formula	symmetry	case	measured	method	remark	result
rhombohedral TiMgSe3	R-3	-	-	PET-OMat-S (machine-learned potential)	-	elastic stiffness coefficient c44 21.77 GPa; Poisson's ratio (Hill) 0.311; longitudinal wave speed cL in a polycrystal 4.404 km/s; polycrystalline transverse sound velocity 2.306 km/s; Debye temperature (elastic) 271.6 K
orthorhombic iron orthotantalate	F222	-	FeTaO4 (P42/mnm): ordered moment 2.96 μB (for Fe, 77 K)	r²SCAN	-	harmonic mean of the directional hole effective masses 1.981 m₀; largest normal-mode wavenumber at the simulation cell's Brillouin-zone center 938.9 cm⁻¹; maximum local spin moment 3.952 μB
trigonal Ga3In3S3TeSe2	P31m	-	-	PET-OMat-S+D3(BJ) (machine-learned potential)	-	E_f -0.48 eV atom⁻¹
hexagonal Lu2CS	P6_3/mmc	on the lattice of Sc2CS	-	PBEsol	-	mean nearest-neighbour (NN) spacing 2.399 Å; mean Lu-site bond distance (CN = 3) 2.331 Å
rhombohedral Zr2ZnN	R3m	-	-	PBEsol	-	incompressibility 134 GPa
tetragonal Al2Cu2NiRhHf2	P-4m2	-	-	PET-OMat-S (machine-learned potential)	-	elastic stiffness coefficient c44 47.28 GPa; Poisson's ratio (Hill) 0.396; longitudinal wave speed cL in a polycrystal 4.479 km/s; polycrystalline transverse sound velocity 1.862 km/s; Debye temperature (elastic) 254.9 K
orthorhombic GeSi4C	Imm2	-	-	r²SCAN	-	density of states within about 0.2 eV of the Fermi energy 0.018 states/eV per atom
KHI2	I4/mcm	+1.5% biaxial strain in the (001) plane	-	r²SCAN	-	calculated smallest direct gap 4.370 eV
tetragonal ZnCuHf4	P4/mmm	-	-	r²SCAN	-	average volume per atom 19.0 Å^3/atom
orthorhombic CuGe2P3	Imm2	-	-	PET-MAD-S 1.6 (machine-learned potential)	-	E_f -0.13 eV atom⁻¹
ScInN2	C2/m	+2.4% uniaxial strain along [001]	-	PBEsol	-	average volume per atom 12.0 Å^3/atom
H	Pa-3	-	H2 (P63/mmc): highest zone-centre phonon 4150 cm⁻¹ (coherent Raman spectroscopy of the Q1(0) vibron)	PBEsol+D3	without LO-TO splitting	top zone-centre optical mode 4087 cm⁻¹
TiO2-II	Pbcn	-	-	PBEsol+DMFT	-	maximum long-time d-shell magnetic moment in the paramagnetic phase 0.046 μB; instantaneous d-shell moment (maximum over sites) 1.155 μB
hexagonal CrGe2	P6_222	on the lattice of CrSi2	-	r²SCAN	-	mean nearest-neighbour (NN) spacing 2.451 Å; mean Ge-site bond distance (CN = 10) 2.494 Å
MgLu2C2	P-3m1	-	-	r²SCAN	-	ρ 8.749 g/cc; mean nearest-neighbour (NN) spacing 2.445 Å; a-axis length 4.116 Å; lattice constant c 5.153 Å; mean Lu-site bond distance (CN = 4) 2.426 Å
GaAl4As5	Cm	-	-	r²SCAN	without LO-TO splitting	top zone-centre optical mode 375 cm⁻¹
monoclinic Hf4S5Te3	Pm	-	-	rVV10	-	lowest zone-center optical phonon frequency (negative if imaginary) 18.42 cm⁻¹
cubic Rb2SeF6	Fm-3m	-	-	HSEsol	-	calculated band gap Eg 5.67 eV
hexagonal Al3In2AuSc3	P-62m	-	-	LDA+SOC	doubtful: it includes the strain energy of another functional's geometry	E_f -0.58 eV atom⁻¹
orthorhombic AgCs2F3	Immm	-	-	HSE06+BSE	-	binding energy of the lowest Q = 0 exciton 2.072 eV
rhombohedral PdCaO3	R-3	-	-	PBEsol	-	lowest zone-center optical phonon frequency (negative if imaginary) 197.6 cm⁻¹; mean high-frequency relative permittivity 6.775; mean κ_lat (T = 300 K) 8.886 W/(m·K); lattice thermal conductivity perpendicular to the c axis at 300 K 9.913 W/(m·K); lattice thermal conductivity in the c direction at 300 K 6.833 W/(m·K); directionally averaged lattice thermal conductivity at 300 K without isotope scattering 8.960 W/(m·K)
orthorhombic CdAg2GeS2Se2	Fmm2	-	-	HSE06	-	E_f -0.41 eV atom⁻¹
orthorhombic Ga2NSb	Pmc2_1	+2.4% uniaxial strain along [100]	-	HISS	-	calculated band gap Eg 0.00 eV
monoclinic Sn2Si3	Cm	-	-	PBEsol	-	density of states within about 0.4 eV of the Fermi energy 0.111 states/eV per atom
HfNbVN3	P312	-	-	HSE06	-	average volume per atom 10.8 Å^3/atom
TaW5	Cmmm	at 1.5 GPa	-	EAM (force field)	without LO-TO splitting	top zone-centre optical mode 228 cm⁻¹
Pt3MgO6	Cmmm	-	-	r²SCAN	-	average volume per atom 11.2 Å^3/atom
trigonal Zn2Ni2NbTi	P-3m1	-	-	rVV10	-	average volume per atom 14.0 Å^3/atom
orthorhombic Co2MoTa	Cmmm	-	-	r²SCAN	-	incompressibility 256 GPa
Ni4AuAl3	P4/mmm	-	-	PET-OMat-S (machine-learned potential)	-	average volume per atom 12.6 Å^3/atom
rhombohedral Na5Ge2	R-3m	-	-	HSE06	-	elastic stiffness coefficient c33 55.58 GPa; elastic stiffness coefficient c44 5.99 GPa; Poisson's ratio (Hill) 0.284; longitudinal wave speed cL in a polycrystal 3.636 km/s; polycrystalline transverse sound velocity 1.997 km/s; Debye temperature (elastic) 230.4 K
Au3Ge	Pm-3m	-	-	LDA	-	density of states within about 0.2 eV of the Fermi energy 0.279 states/eV per atom; polycrystalline shear modulus in the Voigt-Reuss-Hill approximation 14.03 GPa; polycrystalline Young's modulus (Hill) 40.86 GPa; elastic stiffness coefficient c11 164.0 GPa; elastic stiffness coefficient c12 149.7 GPa; elastic stiffness coefficient c44 22.03 GPa